Computed values

Compound & Space group & System & Theory & Remark & Formation energy [eV per atom] & expt. \\
\hline
HfZrSi$_{2}$O$_{8}$ & No. 119 & - & LDA & doubtful: it includes the strain energy of another functional's geometry & -3.66 & - \\
ordered Si$_{0.5}$Ge$_{0.5}$ & No. 119 & - & MACE-MPA-0 (machine-learned potential) & - & 0.30 & - \\
NbPt$_{2}$Te$_{6}$ & No. 12 & - & PBE+D3(BJ) & - & -0.26 & - \\
Pb3ZrTi2O9 & P4mm & - & LAK & - & -2.73 & - \\
NbWMoC$_{3}$ & No. 187 & P-6m2 ordering, 0% unlike pairs & PET-OMat-S (machine-learned potential) & - & -0.19 & - \\
ordered W$_{0.5}$Mo$_{0.5}$S$_{2}$ & No. 164 & - & PET-OMat-S (machine-learned potential) & doubtful: it includes the strain energy of another functional's geometry & -0.84 & - \\
Zr10Ge7 & P-31m & - & PET-OMat-S (machine-learned potential) & - & -0.82 & - \\
tetragonal PtK$_2$Cl$_4$ & P4/mmm & - & PET-OMAD-S (machine-learned potential) & - & -1.37 & formation enthalpy -1054 kJ/mol (298.15 K, National Bureau of Standards selected thermochemical value) \\